[HSE06 hybrid DFT] MoSeTe, phosphorus-for-tellurium substitution in a sheet, 1-in-12 replacement: computed width of the largest electronic gap close to EF = 0.845 eV, computed electronic gap between occupied and empty levels = 0.709 eV, total magnetization of the cell = 1 μ_B, maximum spin magnetic moment on a single atom = 0.212 μ_B
[HSE06 hybrid DFT] In₃GaAs₃Sb in P1, neutral interstitial gallium, 32-atom supercell: computed width of the largest electronic gap close to EF = 0.472 eV, computed electronic gap between occupied and empty levels = 0.000 eV
[HSE06 hybrid DFT] wurtzite-derived Mg₂PN₃, antimony-for-magnesium substitution, 25% Sb-doped: computed width of the largest electronic gap close to EF = 0.575 eV, computed electronic gap between occupied and empty levels = 0.575 eV, total magnetization of the cell = 1 μ_B; vs measured: undoped Mg2PN3 (Cmc21): band gap 5.0 eV (powder, diffuse reflectance)
[DFT (PBEsol)] thortveitite-type indium pyrosilicate, rhodium-for-indium substitution, 1-in-8 replacement: computed width of the largest electronic gap close to EF = 1.609 eV, computed electronic gap between occupied and empty levels = 1.609 eV
[DD-r2SCANH] barium nickel trioxide (BaNiO₃) in P6₃mc, arsenic-for-nickel substitution, 1-in-6 replacement: computed width of the largest electronic gap close to EF = 2.209 eV, computed electronic gap between occupied and empty levels = 0.000 eV, total magnetization of the cell = 1 μ_B, maximum spin magnetic moment on a single atom = 0.891 μ_B
[HSEsol] Mg₂Zn₅O₇ in C2/m: computed width of the largest electronic gap close to EF = 3.482 eV, computed electronic gap between occupied and empty levels = 3.482 eV
[r2SCAN+D3(BJ)-ATM] Cd₅ZnS₃Se₃ in Pm, neutral interstitial cadmium, 24-atom supercell: computed width of the largest electronic gap close to EF = 0.459 eV, computed electronic gap between occupied and empty levels = 0.000 eV
[HSE06+D3(BJ)] Sb₂OSSe in C2/m, neutral selenium-on-antimony antisite (3-fold site), 30-atom supercell: computed width of the largest electronic gap close to EF = 0.893 eV, computed electronic gap between occupied and empty levels = 0.000 eV
[HSE06 hybrid DFT] SnGe₃Si₁₂ in P1 (remark: doubtful: the cell isn't fully relaxed): computed width of the largest electronic gap close to EF = 0.501 eV, computed electronic gap between occupied and empty levels = 0.501 eV
[r2SCAN meta-GGA] K₂ScTlCl₆ in R3, strontium-for-potassium substitution (site 1 of 2), 1-in-8 replacement: computed width of the largest electronic gap close to EF = 3.894 eV, computed electronic gap between occupied and empty levels = 0.000 eV
[DSH] Zn₃Sn₂O₇ in Cmc2₁: computed width of the largest electronic gap close to EF = 4.086 eV, computed electronic gap between occupied and empty levels = 4.086 eV
[HSE06 hybrid DFT] Cd₅S₄Te in I4̄m2, antimony-for-tellurium substitution, 1-in-5 replacement (remark: doubtful): computed width of the largest electronic gap close to EF = 0.767 eV; vs measured: CdS0.8Te0.2 (alloy, wurtzite, P63mc): optical gap 2.0 eV (film, direct allowed transition, optical transmission)
[evGW@r2SCAN] ZrTiGe₂O₈ in Cmm2: computed width of the largest electronic gap close to EF = 4.447 eV, computed electronic gap between occupied and empty levels = 4.447 eV
[DFT (PBEsol)] CaZrV₂O₈ in I4̄m2: computed width of the largest electronic gap close to EF = 2.487 eV, computed electronic gap between occupied and empty levels = 2.487 eV
[r2SCAN+SOC] tetragonal scheelite bismuth vanadium tetraoxide in I4₁/a: computed width of the largest electronic gap close to EF = 2.285 eV, computed electronic gap between occupied and empty levels = 2.285 eV
[HSE06 hybrid DFT] GeCu₂O₄ in C2/c, iron-for-copper substitution, 1-in-8 replacement (remark: doubtful): computed width of the largest electronic gap close to EF = 1.208 eV
[DD-RSH-CAM] Rb₂ScInCl₆ in R3̄, neutral rubidium vacancy defect, 30-atom supercell: computed width of the largest electronic gap close to EF = 2.586 eV, computed electronic gap between occupied and empty levels = 2.345 eV, total magnetization of the cell = 1 μ_B, maximum spin magnetic moment on a single atom = 0.500 μ_B
[HISS] La3MnGaSe7 in P63 (remark: not the ground state): computed width of the largest electronic gap close to EF = 2.904 eV, computed electronic gap between occupied and empty levels = 2.904 eV, maximum spin magnetic moment on a single atom = 4.607 μ_B
[HSE06 hybrid DFT] Sr₂RuAgO₆ in R3: computed width of the largest electronic gap close to EF = 0.964 eV, computed electronic gap between occupied and empty levels = 0.964 eV, maximum spin magnetic moment on a single atom = 1.495 μ_B
[HSE06 hybrid DFT] cubic zinc dioxide, lithium-for-zinc substitution, 1-in-16 replacement (remark: doubtful: the run may have ended in a false, metastable or unconverged electronic or spin state): computed width of the largest electronic gap close to EF = 4.444 eV; vs measured: ZnO2 (Pa-3): band gap 4.6 eV (nanostructure, optical absorption)
[HSEsol] potassium trichlorocadmate (KCdCl₃) in Imma: computed width of the largest electronic gap close to EF = 3.538 eV, computed electronic gap between occupied and empty levels = 3.538 eV
[r2SCAN+D3(BJ)] cinnabar-type cadmium(II) telluride, aluminum-for-cadmium substitution, 1-in-12 replacement: computed width of the largest electronic gap close to EF = 0.624 eV, computed electronic gap between occupied and empty levels = 0.000 eV; vs measured: undoped CdTe (F-43m): band gap 1.47 eV (direct)
[r2SCAN meta-GGA] Sc₄GeO₈ in C2/m, neutral oxygen vacancy defect (next to 2 Ge and 1 Sc), 26-atom supercell: computed width of the largest electronic gap close to EF = 2.653 eV, computed electronic gap between occupied and empty levels = 2.653 eV
[BEEF-vdW] ScSbSe₂Te in P1, magnesium-for-antimony substitution (next to 6 Se), 1-in-6 replacement: computed width of the largest electronic gap close to EF = 0.540 eV, computed electronic gap between occupied and empty levels = 0.000 eV
[HSE06+D3(BJ)] InClBr₂ in C2, neutral bromine-on-chlorine antisite, 32-atom supercell: computed width of the largest electronic gap close to EF = 3.862 eV, computed electronic gap between occupied and empty levels = 3.862 eV
[DFT-LDA] dibarium silicide (Ba₂Si) in P31m: computed width of the largest electronic gap close to EF = 0.224 eV, computed electronic gap between occupied and empty levels = 0.224 eV
[HSE06 hybrid DFT] anticotunnite dilithium oxide: computed width of the largest electronic gap close to EF = 7.507 eV, computed electronic gap between occupied and empty levels = 7.507 eV; vs measured: Li2O (Fm-3m): band gap 8.0 eV
[DFT-LDA] TaVO5 in P4/nmm, neutral V vacancy, 28-atom cell: computed width of the largest electronic gap close to EF = 1.131 eV, computed electronic gap between occupied and empty levels = 0.000 eV
[HSE06 hybrid DFT] Mg₃Pb₅S₈ in Amm2, bismuth-for-magnesium substitution (site 1 of 2), 1-in-6 replacement: computed width of the largest electronic gap close to EF = 1.364 eV, computed electronic gap between occupied and empty levels = 0.000 eV
[PBE0-1/3] Na3POS3 in Cmc21, Se substituting for S (5-fold site), 8.33% Se: computed width of the largest electronic gap close to EF = 5.217 eV, computed electronic gap between occupied and empty levels = 5.217 eV
[HSE06 hybrid DFT] AgIn5S4Se4 in P-42m: computed width of the largest electronic gap close to EF = 1.207 eV, computed electronic gap between occupied and empty levels = 1.207 eV
[GAM] beta-dibarium titanate, rhodium-for-titanium substitution, 1-in-4 replacement (remark: doubtful): computed width of the largest electronic gap close to EF = 0.796 eV